First-principles data

rock-salt TiN in Fm-3m, +1.5% uniaxial strain along [111] by optB88-vdW => near-Fermi-level density of states (DOS, window half-width ≈ 0.2 eV) 0.437 states/eV per atom, average vF 6.793 10⁵ m/s
Ir2PdNiSi4 in Pm by GGA-PBE => theoretical bandgap energy 0.00 eV
cubic perovskite BaTiO3, +1.5% uniaxial strain along [001] by GGA-PBEsol (remark: doubtful) => harmonic mean of the directional hole effective masses 1.121 mₑ
Ge3C in No. 156 by GFN1-xTB (tight binding) => C33 208.8 GPa, C44 33.89 GPa, ν_VRH 0.352, calculated Vickers hardness (empirical relation) 4.684 GPa, longitudinal wave speed cL in a polycrystal 5.145 km s⁻¹, polycrystalline shear wave velocity 2.456 km s⁻¹
ScIn2AlO6 in No. 8 by GGA-PBE => a-axis length 13.11 Å, lattice parameter b 3.272 Å, unit cell dimension c 6.249 Å, theoretical density 5.042 g/cm3, mean nearest-neighbor separation 1.957 Å, ∠(a, c) of the conventional cell 102.4 °
BeZn3S4 in P3m1 by HSE06@PBE => theoretical bandgap energy 3.89 eV
AuAg4 in No. 166 by EAM (force field) => lowest zone-center optical phonon frequency (negative if imaginary) 35.97 cm^-1
ordered Cd0.5Zn0.5O in No. 156, -2% uniaxial strain along [0001] by SevenNet-l3i5 (machine-learned potential) => volume per atom 14.6 Å³/atom
FeCo9 in No. 187, +1.5% uniaxial strain along [1-100] by GGA-PBE => near-Fermi-level density of states (DOS, window half-width ≈ 0.2 eV) 0.949 states/eV per atom, spin polarization around the Fermi energy -63.66 %, maximum atom-resolved spin moment 2.406 μB, E_strain 1.412 meV/atom, uniaxial stress (tension positive) 2.970 GPa
Ba3ZrTi2O9 in Cmmm by rigid-ion Morse (force field) => volume per atom 13.5 Å³/atom
ordered GeS0.25Se0.25Te0.5 in No. 12, at 2 GPa by LDA => a-axis length 13.03 Å, lattice parameter b 3.962 Å, unit cell dimension c 6.861 Å, theoretical density 6.255 g/cm3, mean nearest-neighbor separation 2.735 Å, min. Se–1NN distance 2.745 Å
Na2AgI3 in No. 164 by GGA-PBEsol => theoretical min. direct gap 2.355 eV
K3ClI2 in P-3m1 by r²SCAN => harmonic mean of the directional hole effective masses 1.266 mₑ
ZrGe5N8 in No. 166 by rev-vdW-DF2 => volume per atom 11.1 Å³/atom
Pt3Ni3GeSi2 in No. 119 by GGA-PBE (remark: doubtful: it includes the strain energy of another functional's geometry) => ΔEf -0.46 eV atom⁻¹
ZnTiI6 in No. 148 by GGA-PBE (remark: doubtful: it includes the strain energy of another functional's geometry) => ΔEf -0.68 eV atom⁻¹
ordered BiSbSe0.5Te2.5, free-standing 2D crystal, +3% uniaxial strain along a shortest lattice vector by PET-MAD-S 1.6 (machine-learned potential) => E_strain 4.088 meV/atom, 2D uniaxial stress σ (positive in tension) 1.334 N/m
ordered Cd0.5Zn0.5SnO3 in No. 146, +1.12% shear strain between [1-100] and [0001] by GGA-PBEsol => E_strain 0.127 meV/atom, shear stress 0.309 GPa
LaRh3 in No. 166, +2% uniaxial strain along [11-20], other dimensions held by PET-OMat-S (machine-learned potential) => E_strain 4.693 meV/atom, uniaxial stress (tension positive) 3.998 GPa
ordered In0.75Ga0.25Te in No. 97 by r²SCAN => a-axis length 8.468 Å, unit cell dimension c 7.186 Å, theoretical density 5.958 g/cm3, mean nearest-neighbor separation 3.019 Å, min. Ga–1NN distance 3.584 Å, longest Ga bond length in the first coordination shell 3.593 Å
FeSi-type RuSi in No. 198 by HSE => theoretical min. direct gap 0.856 eV [measured: band gap 0.31 eV (activated resistivity)]
PbSiGe2 in No. 25, +6.75% shear strain between [100] and [001] by GGA-PBEsol => near-Fermi-level density of states (DOS, window half-width ≈ 0.2 eV) 0.108 states/eV per atom, E_strain 14.46 meV/atom, shear stress 2.587 GPa
ordered HgS0.5Te0.5 in No. 115, +1% uniaxial strain along [001] by PBE+D4+SOC => E_strain 0.199 meV/atom, uniaxial stress (tension positive) 0.212 GPa
GeSiN2O in No. 9, +1.5% biaxial strain in the (100) plane by GGA-PBE => E_strain 4.089 meV/atom, mean in-plane normal stress in the tension-positive convention 3.552 GPa
ordered Zn0.5Hg0.5S0.75Se0.25 in No. 25, +1.6% uniaxial strain along [100], other dimensions held by SevenNet-l3i5+D3(BJ) (machine-learned potential) => E_strain 1.644 meV/atom, uniaxial stress (tension positive) 1.388 GPa
CaCdC2O6 in No. 148 by GGA-PBEsol => effective mass of electrons 0.85 mₑ
Hf2S3Se in Imm2 by r²SCAN+D3(BJ) => theoretical density 6.445 g/cm3, mean nearest-neighbor separation 2.556 Å, a-axis length 3.548 Å, lattice parameter b 25.17 Å, unit cell dimension c 6.140 Å, mean distance d_avg of the 6 nearest atoms from the Hf site 2.586 Å
ferroelectric orthorhombic ZrO2 by GGA-PBE => a-axis length 5.324 Å, lattice parameter b 5.102 Å, unit cell dimension c 5.130 Å, theoretical density 5.874 g/cm3, mean nearest-neighbor separation 2.077 Å [measured: a = 5.26, b = 5.068, c = 5.077 Å (diffraction, on the paper's own axes); ZrO2 (phase not stated): density 5.68 g/cm³ (powder, 298 K)]
SrBiCuS3 in Cmcm by GGA-PBEsol => volume per atom 21.9 Å³/atom
BiSbSe3 in No. 160 by PET-OMAD-S+D3(BJ) (machine-learned potential) => isotropic shear modulus μ (Hill approximation) 24.97 GPa, Hill Young's modulus EH 64.10 GPa, C11 81.50 GPa, C12 27.22 GPa, C13 39.30 GPa, C33 69.98 GPa
Hg2SSe in P3m1 by Stillinger-Weber (force field) => energy relative to the ordered Pmc21 structure 3.352 meV/atom
Ba2SnPbO6 in P4/mmm, -2% biaxial strain in the (100) plane by GGA-PBEsol (remark: doubtful) => near-Fermi-level density of states (DOS, window half-width ≈ 0.2 eV) 0.026 states/eV per atom